Q: What does GGA-PBEsol give for La2CoMnO6 (space group R-3)?
A: The magnetic moment is 0.6 μB/atom.
Experimentally, La2CoMnO6 (P21/c) has a saturation moment per atom of 0.568 μB (powder, 5 K, vibrating-sample magnetometry at 5 T).

Q: What does optPBE-vdW give for GdRu2B2 (space group Fddd)?
A: The magnetic moment is 1.4 μB/atom.

Task: estimate the vdW-DF-cx result for CaCo2As2 (space group I4/mmm).
Answer: magnetic moment 0.2 μB/atom

Task: estimate the LDA+SOC result for the (100) Pd2NiF8 surface (space group C2/m) (4.5 Å thin film) (remark: not the ground state; doubtful).
Answer: magnetic moment 0.1 μB/atom

Q: What does r²SCAN give for the (110) M-type gadolinium tantalate surface (space group C2/c) (9.6 Å thin film)?
A: The magnetic moment is 1.2 μB/atom.

Q: What does v2-sregTM give for YMnFeGe2 (space group F222)?
A: The magnetic moment is 0.7 μB/atom.

Q: What does r²SCAN give for RuCo3Ni3Zn (space group Fmm2)?
A: The magnetic moment is 1.0 μB/atom.

Task: estimate the rev-vdW-DF2 result for the (100) URh2Ge2 surface (space group P4/nmm) (8.3 Å thin film) (remark: not the ground state).
Answer: magnetic moment 0.4 μB/atom

Task: estimate the r²SCAN result for a slab model of the (001) surface of Cr2Rh5 (thickness ≈ 10 Å, indexed as {11-23} in the underlying hexagonal cell) (remark: doubtful).
Answer: magnetic moment 0.5 μB/atom

Q: What does r²SCAN give for FeRuCo6Ni6 (space group Amm2)?
A: The magnetic moment is 1.4 μB/atom.

Task: estimate the HISS result for vanadium dioxide (space group C2/m).
Answer: magnetic moment 0.3 μB/atom

Task: estimate the GGA-PBEsol result for NaCeSe2 (space group R-3m).
Answer: magnetic moment 0.2 μB/atom